When Ni (Fm-3m, no. 225) is calculated with DFT (LDA), the bulk modulus B0 is 261 GPa. In the lab, it shows a bulk modulus of 172.2 GPa (single crystal, 303 K, rectangular parallelepiped resonance).

We ran DFT (PBE) on AlLuO3 (R32, no. 155) and found that its mh* (harmonic average over directions) is 1.636 mₑ.

We ran DFT (PBE) on W3MoO12 (I4mm) (-1.5% biaxial strain in the (100) plane) (remark: doubtful: the gap is so narrow that the bands may be inverted) and found that its conduction-band effective mass is 0.22 mₑ.

We ran DFT (PBE) on FePt (Pm-3m, no. 221) (at 7.5 GPa) and found that its electronic density of states near the Fermi level (within about 0.2 eV) is 1.302 states/eV per atom, its spin polarization near the Fermi level is -80.89 % and its highest spin magnetic moment among all atomic sites is 2.939 Bohr magnetons. Experiment gives FePt (chemically ordered) at ambient pressure an ordered moment of 2.8 μB (for Fe, neutron diffraction).

When Cd3Se2Te (P6_3mc, no. 186) is calculated with DFT (PBEsol), the energy per atom referenced to the P3m1-ordered phase with 33% unlike pairs is 0.000 meV atom⁻¹.

When Ru2NbZrSi2 (Pm, no. 6) (at 8 GPa) is calculated with DFT (PBEsol), the electronic density of states near the Fermi level (within about 0.4 eV) is 0.609 states/eV per atom.

When Al2Ga2N3As (Cm, no. 8) (+1.5% uniaxial strain along [001]) is calculated with DFT (r2SCAN), the electronic density of states near the Fermi level (within about 0.2 eV) is 0.057 states/eV per atom.

We ran non-SCC DFTB (tight binding) on cubic diamond (C) (-1% biaxial strain in the (111) plane) and found that its average volume per atom is 5.6 A^3/atom. As measured, unstrained C (Fd-3m) has a volume of 5.67 Å³/atom (293 K, diffraction).

We ran DFT (r2SCAN) on Mg3Sr (P6_3/mmc, no. 194) (+1.5% biaxial strain in the (0001) plane) and found that its computed band gap Eg is 0.00 eV.

When TiHfSrBaO6 (F-43m, no. 216) (at 20 GPa) is calculated with DFT (PBEsol), the average volume per atom is 12.0 A^3/atom.

When NbTaK2S6 (P4/m, no. 83) (at 6 GPa) is calculated with PET-OMAD-S (machine-learned potential), the average volume per atom is 20.3 A^3/atom.

When BaFe2SnO6 (R3) is calculated with DFT (PBEsol), the computed band gap Eg is 0.42 eV.

When TiWIr2O8 (Pm, no. 6) is calculated with DFT (PBE), the mean distance between the iridium site and the 6 closest atoms is 2.017 Å.

When CoRuSi2 (P4/mmm, no. 123) (at 9 GPa) is calculated with PW91, the average volume per atom is 11.4 A^3/atom.

We ran PBE0 on marcasite FeS2 (+1.6% uniaxial strain along [001], other dimensions held) and found that its computed lowest direct band-gap energy E_dir is 3.355 eV.

We ran r2SCAN0 on Sr4ZrTi3O12 (Pmmm) (+1% biaxial strain in the (010) plane) and found that its computed lowest direct band-gap energy E_dir is 4.568 eV.

We ran DFT (PBEsol) on AlTa3C2 MAX phase and found that its average volume per atom is 13.1 A^3/atom. As measured, it has a volume of 13.18 Å³/atom (293 K, diffraction).

When VW2Si6 (C2/m) is calculated with DFT (r2SCAN), the average volume per atom is 13.1 A^3/atom.

We ran WC on Ni7AuIn4 (P2/m) and found that its electronic density of states near the Fermi level (within about 0.4 eV) is 0.717 states/eV per atom.

When CuW2Ti2 (Cm, no. 8) (+2% uniaxial strain along [010]) is calculated with DFT (LDA), the electronic density of states near the Fermi level (within about 0.2 eV) is 1.006 states/eV per atom.

When GaIn4AsSb4 (R3m, no. 160) is calculated with TPSS (remark: doubtful: it includes the strain energy of another functional's geometry), the ΔEf is -0.09 eV atom⁻¹.

We ran MACE-MPA-0 (machine-learned potential) on Zr2V3Mn (R-3m) and found that its lowest zone-center optical phonon frequency (negative if imaginary) is 124.4 1/cm.

We ran DFT (PBE) on CrZrN2 (P4/mmm, no. 123) and found that its elastic stiffness coefficient c12 is 132.9 GPa, its elastic stiffness coefficient c13 is 100.3 GPa, its elastic stiffness coefficient c33 is 498.2 GPa, its elastic stiffness coefficient c44 is 116.5 GPa, its highest spin magnetic moment among all atomic sites is 2.775 Bohr magnetons and its orientationally averaged unscreened plasma frequency is 5.908 eV.

We ran DFT (PBE) on ordered Sc0.5In0.5N (P3m1, no. 156) and found that its static dielectric constant ε0 is 13.3.